Calculated properties

FeB (Pnma) | GGA-PBEsol | net moment 0.6 μB/atom; vs lab value: saturation moment per atom = 0.56 μB (FeB type, bulk magnetic measurements)
Ba2NbSnO6 (I4/m) | r²SCAN | density of states within about 0.2 eV of the Fermi level 0.173 states/eV per atom
NaNbSe2 (P63/mmc) | GGA-PBE | bulk modulus 62 GPa
ordered Hf0.5Zr0.5O2 (P-4m2) | GW (G0W0 from LDA) | calculated smallest direct gap 6.158 eV
SnBi2Te4, 2D form | PET-OMAD-S (machine-learned potential) | energy of formation -0.2 eV/atom
Fe2Rh3B2C2 (P63/mmc) | GGA-PBE | energy of formation 0.0 eV/atom
Nb2O3Se (P3m1) | PBE+D3(BJ) | lattice constant a 3.065 Å | lattice constant c 10.44 Å | density 6.117 g/cm³ | mean distance to the nearest neighbour 2.172 Å | shortest distance from O to its first shell of neighbours 2.052 Å | longest distance from O to its first shell of neighbours 2.332 Å
NiAs-type TiS | GGA-PBEsol | lattice constant a 3.208 Å | lattice constant c 6.415 Å | density 4.642 g/cm³ | mean distance to the nearest neighbour 2.450 Å | shortest distance from Ti to its first shell of neighbours 2.450 Å | longest distance from Ti to its first shell of neighbours 2.450 Å; vs lab value: a = 3.3, c = 6.44 Å (NiAs type, low-temperature form), density = 4.57 g/cm³ (x-ray)
SiC (P3m1), +3% biaxial strain in the (10-10) plane | GGA-PBE | mean electron mass 0.37 m_e; vs lab value: unstrained SiC (α, P63mc): electron mass = 0.6 m_e (averaged effective mass)
Sc2InAlO6 (R3), with the lattice vectors of Sc2GaAlO6 | LDA | mean distance to the nearest neighbour 1.918 Å | mean distance from the In site to its 6 nearest neighbours 2.134 Å
CdHfO2Se (P4/mmm) | GGA-PBEsol | density of states within about 0.2 eV of the Fermi level 0.226 states/eV per atom
CdSnO2 (P4mm) | PBE+D3(BJ) | calculated band gap 0.5 eV
alpha-NiS (P63/mmc), +0.75% uniaxial strain along [1-100] | GGA-PBE | density of states within about 0.2 eV of the Fermi level 0.664 states/eV per atom | mean Fermi velocity 3.314 10⁵ m/s | energy relative to the unstrained cell 0.111 meV/atom | uniaxial stress, positive in tension 0.477 GPa
NaCuTe (P4/nmm) | GGA-PBEsol | mean electron mass 0.08 m_e
InBSBr4 (F-43m) | PET-MAD-S 1.6 (machine-learned potential) | volume 31 Å³/atom
TiGeSi (F222), uniaxial strain ε = +1.5% along [001] | PET-OMat-S (machine-learned potential) | energy relative to the unstrained cell 3.017 meV/atom | uniaxial stress, positive in tension 4.105 GPa
GaAlNSb (P3m1) | revPBE | density of states within about 0.2 eV of the Fermi level 0.348 states/eV per atom
Ge4SSe2Te (Pm), uniaxial strain ε = -2.25% along [010] | rev-vdW-DF2 | volume 24 Å³/atom
RhCo3 (P21/m) | LDA | volume 11 Å³/atom
Cu2GaAlO4 (P-3m1), uniaxial strain ε = +0.5% along [11-20] | LDA | energy relative to the unstrained cell 0.194 meV/atom | uniaxial stress, positive in tension 1.210 GPa
rutile GeO2 (P42/mnm) | LDA (remark: doubtful: it includes the strain energy of another functional's geometry) | energy of formation -2.1 eV/atom; vs lab value: formation enthalpy = -580.1 kJ/mol, or -2.004 eV/atom (298.15 K)
CaPbZr2O6 (P4/mmm) | MACE-MPA-0 (machine-learned potential) | volume 15 Å³/atom
Hg2CrO4, 2D form | GGA-PBE (remark: doubtful) | mean distance to the nearest neighbour 1.787 Å | height between the outermost atoms 6.085 Å | lattice constant a 5.341 Å | lattice constant b 6.519 Å
LiNbO3 (P4mm), +2.25% shear deformation between [001] and [110] | GW (G0W0 from PBE) | calculated band gap 3.4 eV; vs lab value: unstrained LiNbO3 (R3c): band gap = 4.0 eV (approximate)